| compound | symmetry | system | method | result | experiment |
|---|---|---|---|---|---|
| tantalum niobium oxide TaNb₃O₈ | Cmmm, no. 65 | - | DFT (PBEsol) | electronic density of states near the Fermi level (within about 0.4 eV) 0.455 states/eV per atom | - |
| Lu₂CoAl₈ intermetallic | P4/mmm, no. 123 | pressurized to 6 GPa | DFT (PBEsol) | electronic density of states near the Fermi level (within about 0.4 eV) 0.302 states/eV per atom | - |
| silver indium gallium telluride Ag₂InGaTe₄ | Ama2, no. 40 | - | r²SCAN+D4 | electronic density of states near the Fermi level (within about 0.4 eV) 0.129 states/eV per atom | - |
| iron monoantimonide | P6₃/mmc, no. 194 | antiferromagnetic order between adjacent (0001) planes | LAK | electronic density of states near the Fermi level (within about 0.4 eV) 0.651 states/eV per atom; max. atomic spin moment m_s 2.172 μ_B | - |
| hafnium titanium niobium silicide HfTi₂NbSi₈ | Amm2, no. 38 | +4.5% (001) biaxial strain | r²SCAN+rVV10 | electronic density of states near the Fermi level (within about 0.4 eV) 0.338 states/eV per atom | - |
| tungsten molybdenum vanadium sulfide W₂MoVS₈ | Pmm2, no. 25 | -0.75% (010) biaxial strain | r2SCAN meta-GGA | electronic density of states near the Fermi level (within about 0.4 eV) 0.224 states/eV per atom | - |
| ruthenium cobalt nickel silicide RuCo₂NiSi₈ | R3m, no. 160 | (101̄0) biaxial strain, ε_∥ = +2%, ε_⊥ = 0 | DFT (PBE) | electronic density of states near the Fermi level (within about 0.4 eV) 0.344 states/eV per atom; E_strained − E_unstrained 11.58 meV/atom; average in-plane stress (tensile positive) 6.623 GPa | - |
| PdNi₃GeSi | Pmma, no. 51 | - | revPBE | electronic density of states near the Fermi level (within about 0.4 eV) 0.587 states/eV per atom | - |
| ScNi₆AsP₃ | P6̄m2, no. 187 | +2.4% strain along the [0001] axis, no transverse cell relaxation | WC | electronic density of states near the Fermi level (within about 0.4 eV) 0.556 states/eV per atom; E_strained − E_unstrained 6.047 meV/atom; uniaxial stress (tension positive) 6.396 GPa | - |
| NbMo₃S₇Se | P3m1, no. 156 | pressurized to 2 GPa | PBE+D3(BJ) | electronic density of states near the Fermi level (within about 0.4 eV) 0.196 states/eV per atom | - |
| YVO3 | Pnma | started as Pnma | r2SCAN meta-GGA | electronic density of states near the Fermi level (within about 0.4 eV) 0.341 states/eV per atom; near-E_F spin polarization 99.99 %; max. atomic spin moment m_s 1.824 μ_B | ordered moment = 1.6 μB (distorted perovskite, below 71 K, for V, neutron scattering) |
| Ti₈CN₇ | Cmmm, no. 65 | +2% (001) biaxial strain | DFT (PBE) | electronic density of states near the Fermi level (within about 0.4 eV) 0.422 states/eV per atom; E_strained − E_unstrained 14.13 meV/atom; average in-plane stress (tensile positive) 11.34 GPa | - |